Simulation summary

GW (G₀W₀@PBE) run on ordered Si₀.₅Sn₀.₅ (space group P6₃mc, #186) finished: calculated band gap = 0.48 eV
DFT-HSE06 run on NbTi₄CrN₆ (space group P3̄m1, #164) finished: net moment = 0.16 μB per atom
DFT-PBE run on NbWSe₂Te₂ (space group P3m1, #156) (remark: doubtful) finished: density of states within about 0.4 eV of the Fermi level = 0.453 states/eV per atom
PET-OMat-S (machine-learned potential) run on Nb₂RuHf₂N₅ (space group R3m, #160) finished: lowest optical phonon at the zone centre (negative if imaginary) = 67.75 cm⁻¹
DFT-PBEsol run on GaInO₃ (space group Cm, #8), -1% uniaxial strain along [010] finished: longest distance from Ga to its first shell of neighbours = 2.101 Å, mean transverse strain = 0.265 %
DFT (LDA) run on GeBi3GaTe7 (space group P3m1) (remark: doubtful: it includes the strain energy of another functional's geometry) finished: energy of formation = -0.14 eV per atom
GW (G₀W₀@PBE) run on ordered Si₀.₂₅Ge₀.₇₅O₂ (space group Immm, #71), -3% biaxial strain in the (001) plane finished: calculated smallest direct gap = 5.052 eV
DFT-PBEsol run on CdCaSi₂O₆ (space group C2/c, #15) finished: mean electron mass = 0.42 electron masses
DFT-PBEsol run on Co2Si (space group P63/mmc), at 8 GPa finished: density of states within about 0.2 eV of the Fermi level = 0.842 states/eV per atom
PBE+U run on Rb4Fe3O6 (space group C2/m) finished: largest spin moment on one atom = 3.460 μB
DFT (LDA) run on Cd3Zn5O8 (space group Amm2) finished: volume = 12.8 Å³ per atom
DFT-PBEsol run on YAlO₃ (space group P3m1, #156), +1% biaxial strain in the (0001) plane finished: volume = 11.9 Å³ per atom [experiment: unstrained YAlO3 (P63/mmc): volume 12.34 Å³/atom (diffraction)]
DFT-r2SCAN run on ordered Sc₀.₆Ga₀.₂Al₀.₂N (space group I4mm, #107) finished: hole mass (harmonic mean over directions) = 0.343 m_e
DFT-PBE run on Ti2N2O (space group Cmc21), +3.6% shear strain between [100] and [001] finished: calculated band gap = 2.09 eV
DFT-PBEsol run on ordered LiCd₀.₅Zn₀.₅P (space group R3m, #160), -1% biaxial strain in the (0001) plane finished: energy relative to the unstrained cell = 1.633 meV/atom, mean in-plane stress, positive in tension = -1.495 GPa
DFT-PBE run on ordered Zr₀.₅Ti₂.₅N₂O₃ (space group Cm, #8), +1% biaxial strain in the (001) plane finished: lattice constant a = 10.12 Å, lattice constant b = 3.926 Å, lattice constant c = 9.921 Å, density = 4.066 g/cm³, mean distance to the nearest neighbour = 1.979 Å, shortest distance from Zr to its first shell of neighbours = 2.026 Å
DFT-PBE run on WTiC (space group Pna21), +1.5% biaxial strain in the (001) plane finished: density of states within about 0.4 eV of the Fermi level = 0.457 states/eV per atom, energy relative to the unstrained cell = 8.144 meV/atom, mean in-plane stress, positive in tension = 6.885 GPa
TASK run on monoclinic HfO2 (space group P21/c) finished: calculated band gap = 5.39 eV [experiment: band gap 5.8 eV (monoclinic)]
rev-vdW-DF2 run on TiTeSe (space group P3m1, #156) finished: density = 5.832 g/cm³, mean distance to the nearest neighbour = 2.622 Å, lattice constant a = 3.625 Å, lattice constant c = 6.368 Å, mean distance from the Ti site to its 6 nearest neighbours = 2.664 Å [experiment: TiTeSe (CdI2 type, P-3m1): density 5.79 g/cm³ (X-ray diffraction)]
PBE+D3(BJ) run on AlPO4 (space group P63mc) (remark: doubtful) finished: hole mass (harmonic mean over directions) = 1.729 m_e
DFT-PBEsol run on Ga₂Ge₂O₇ (space group Fd3̄m, #227) finished: hole mass (harmonic mean over directions) = 1.569 m_e
DFT-PBEsol run on BiZrCaKO₆ (space group F4̄3m, #216), on the lattice of KCaZrNbO6 (remark: doubtful) finished: hole mass (harmonic mean over directions) = 1.292 m_e
DFT-PBE run on FeBi₂ScO₆ (space group R3, #146) (remark: doubtful) finished: hole mass (harmonic mean over directions) = 3.073 m_e
PBEsol+D3(BJ) run on In (space group Im-3m) finished: calculated band gap = 0.00 eV [experiment: In (I4/mmm): band gap 0 eV (a metal, no gap)]